How well do first-principles methods describe Hg3AsS4Cl (P63mc)?

Lattice constant c
- calculated, r²SCAN0: 9.304 Å
- calculated, r²SCANh: 9.284 Å
- calculated, r2SCAN: 9.263 Å
- calculated, SCAN: 9.236 Å
- calculated, LAK: 9.343 Å
- calculated, HSE06: 9.808 Å
- calculated, r²SCAN-L: 9.223 Å
- calculated, PBE0: 9.747 Å
- calculated, PBEsol: 8.964 Å
- calculated, optB86b-vdW: 8.941 Å
- calculated, LDA: 8.62 Å
- calculated, PBE: 9.982 Å
- calculated, rVV10: 8.925 Å
- calculated, AM05: 9.828 Å
- expt.: 9.022 Å (single crystal, 293 K, single-crystal X-ray diffraction)
- expt.: 9.003 Å (hexagonal)

Lattice constant a
- calculated, r²SCAN0: 7.468 Å
- calculated, HSE06: 7.491 Å
- calculated, optB86b-vdW: 7.522 Å
- calculated, PBE: 7.557 Å
- calculated, PBE+D3: 7.518 Å
- calculated, revPBE+D3: 7.513 Å
- calculated, r2SCAN: 7.511 Å
- calculated, PBEsol: 7.443 Å
- calculated, r²SCAN-L: 7.553 Å
- calculated, vdW-DF-cx: 7.477 Å
- calculated, PBE0: 7.488 Å
- calculated, LDA: 7.387 Å
- calculated, rev-vdW-DF2: 7.537 Å
- calculated, vdW-DF3-opt2: 7.523 Å
- expt.: 7.451 Å (hexagonal)
- expt.: 7.45 Å (single crystal, 293 K, single-crystal X-ray diffraction)

Band gap
- calculated, GLLB-SC, on the r²SCAN structure: 2.50 eV
- calculated, vdW-DF2: 1.06 eV
- calculated, TASK, on the r²SCAN structure: 2.30 eV
- calculated, PBE: 1.60 eV
- calculated, PBE0: 3.19 eV
- calculated, r²SCAN+rVV10, corrected for spin-orbit coupling: 1.67 eV
- calculated, LDA: 1.28 eV
- calculated, HSE06 with spin-orbit coupling, on the r²SCAN structure: 2.34 eV
- calculated, r2SCAN: 1.75 eV
- calculated, G0W0 with spin-orbit coupling: 2.51 eV
- calculated, r²SCAN-L: 1.54 eV
- calculated, PBEsol: 1.38 eV
- calculated, PBEsol with ACBN0's U's, on the r²SCAN structure: 1.70 eV
- calculated, DD-r²SCANH with spin-orbit coupling: 2.51 eV
- expt.: 2.41 eV (optical gap, taken as an indirect gap, at room temperature, from a Tauc plot of absorption, on a single crystal)